Simulation summary

MEAM (force field) predicts that D022 VNi3 in I4/mmm (+1.5% biaxial strain in the (001) plane) has a cell volume per atom of 12.2 Å^3/atom. As measured, unstrained VNi3 (I4/mmm) has a volume of 11.31 Å³/atom (diffraction). HSE06 predicts that tetragonal SrWS₄ in I4₁/a has a cell volume per atom of 26.6 Å^3/atom.